With r2SCAN+rVV10, we obtain for Hf3 Si2 (P4/mbm) an atomization energy per atom of 6.80 eV/atom. Calculations on Cl1 F6 Na3 Sn2 (R-3c) with r2SCAN+D3 yield an E$_{f}$ of -2.6 eV/atom. Calculations on t-Se with HSEsol yield a computed VBM–CBM gap of 1.7 eV. Experimentally, it has a band gap of 1.8 eV (hexagonal selenium, quoted experimental value). With vdW-DF2, we obtain for AlB2-type NbB2 (P6/mmm) an E$_{f}$ of -0.5 eV/atom. As measured, it has a formation enthalpy of -181 kJ/mol (298 K, direct synthesis calorimetry). Calculations on N8 Si5 Sr2 (Pmn2$_{1}$) with PBEsol yield an E$_{f}$ of -1.3 eV/atom. With optB88-vdW, we obtain for B4 C1 (Cm) a lattice parameter along the a axis of 8.775 angstrom, a length of lattice vector b of 5.610 angstrom, a cell length c of 5.059 angstrom and a β of 118.83 degrees. With r2SCAN, we obtain for α-SnSe (after r2SCAN+rVV10 structural relaxation) (remark: of the electrons alone, at long wavelengths) a refractive index n of 3.88 and a double refraction of 0.259. When SnSe (Pnma) is measured, the refractive index is 3.9 (orthorhombic distorted rock salt, 300 K). With PBEsol, we obtain for C15 TaCo$_{2}$ (Fd-3m) a μ$_{spin}$(Co) of 0.31 μ_B. With SCAN, we obtain for Pb (Fm-3m) a sound velocity, longitudinal of 2.33 km/s, a shear-wave speed of 1.01 km/s and a θ$_{D}$ of 106 K. Measurements on it find a longitudinal speed of sound of 1960 m/s, or 1.96 km/s (298 K, rolled), a transverse speed of sound of 690 m/s (polycrystal, 293 K, isotropic, unbounded solid) and a Debye temperature of 85 K (calorimetric, Debye fit near T = 0.3 theta). Calculations on orthorhombic KClO$_{4}$ with r2SCAN+D4 yield a static relative permittivity of 6. In the lab, KClO4 (Pnma) shows a static permittivity of 5.9 (298 K, at 2 MHz). Calculations on α-Sn (Fd-3m) with r2SCAN+D3 yield an orientation-averaged shear modulus G of 26.1 GPa, a Young's modulus of a randomly oriented polycrystal of 65.6 GPa, a Poisson coefficient ν in the isotropic approximation of 0.254, a C$_{11}$ of 68.5 GPa, a C$_{12}$ of 32.4 GPa and a C$_{13}$ of 32.4 GPa. As measured, it has a C11 of 69 GPa (semiconducting form) and a C12 of 29.3 GPa (gray tin). As measured, Sn (I41/amd) has a shear modulus of 18 GPa and a Poisson's ratio of 0.36. As measured, Sn (β, I41/amd) has a Young's modulus of 54 GPa. Calculations on beryllonite (sodium beryllium phosphate) (No. 14) with B3LYP yield a computed E$_{g}$ (direct) of 7.76 eV. Calculations on Ti4O7 (P-1) with r2SCAN+D4 yield an E$_{f}$ of -3.3 eV/atom. Measurements on it find a formation enthalpy of -3389.6 kJ/mol (298 K). Calculations on hexagonal GaN with HSE06+D3 yield an orientation-averaged shear modulus G of 116 GPa, a Young's modulus of a randomly oriented polycrystal of 295 GPa, a Poisson coefficient ν in the isotropic approximation of 0.265, a C$_{11}$ of 378 GPa, a C$_{12}$ of 144 GPa and a C$_{13}$ of 105 GPa. Measurements on it find a shear modulus of 123 GPa (isotropic average of measured elastic constants), a Young's modulus of 290 GPa, a Poisson's ratio of 0.255 (isotropic average of measured elastic constants), a C11 of 390 GPa (single crystal, 300 K), a C12 of 145 GPa (single crystal, 300 K) and a C13 of 106 GPa (wurtzite, single crystal, bulk). With PBE0, we obtain for Cs2MgGe3Se8 (P212121) a computed VBM–CBM gap of 3.3 eV. As measured, Cs2MgGe3Se8 (P212121) has a band gap of 2.04 eV (orthorhombic). With HSE06, we obtain for C1 Re2 (P6$_{3}$/mmc) a lattice parameter along the a axis of 2.834 angstrom and a cell length c of 9.788 angstrom. As measured, it has a = 2.842, c = 9.858 Å (powder XRD). With OFR2, we obtain for fluorite-type LuH$_{2}$ (Fm-3m) a mean atomic volume of 10 Å³ per atom. Experiment gives LuH2 (Fm-3m) a volume of 10.62 Å³/atom (diffraction). With PET-MAD (a learned potential that was trained on r2SCAN), at its own relaxed structure and not DFT's, we obtain for orthorhombic GeS (Pnma) a mean atomic volume of 22 Å³ per atom. As measured, it has a volume of 20.48 Å³/atom (diffraction). With r2SCAN+U, we obtain for orthorhombic perovskite TbFeO$_{3}$ a mean atomic volume of 11 Å³ per atom. As measured, it has a volume of 11.39 Å³/atom (diffraction). Calculations on B4 O7 Pb1 (Pmn2$_{1}$) with HSE06+D3 yield a computed VBM–CBM gap of 5.7 eV. Calculations on rock-salt CrN (Fm-3m) with AM05 yield a mean atomic volume of 8 Å³ per atom. When CrN (Fm-3m) is measured, the volume is 8.92 Å³/atom (diffraction). With PBE+D3, we obtain for Heusler Ru2MnSi (Fm-3m) a lattice parameter along the a axis of 5.856 angstrom. As measured, it has a = 5.887 Å (L21, 298 K). With HSE06+D3, we obtain for tetragonal ZrO$_{2}$ an electronic contribution to the dielectric constant of 4.77. Measurements on it find an electronic permittivity of 4.9 (tetragonal, average over directions). With r2SCAN+D4, we obtain for D019 Mg$_{3}$Cd an E$_{f}$ of -0.1 eV/atom. When Mg3Cd (P63/mmc) is measured, the formation enthalpy is -22 kJ/mol for Mg3Cd (D019).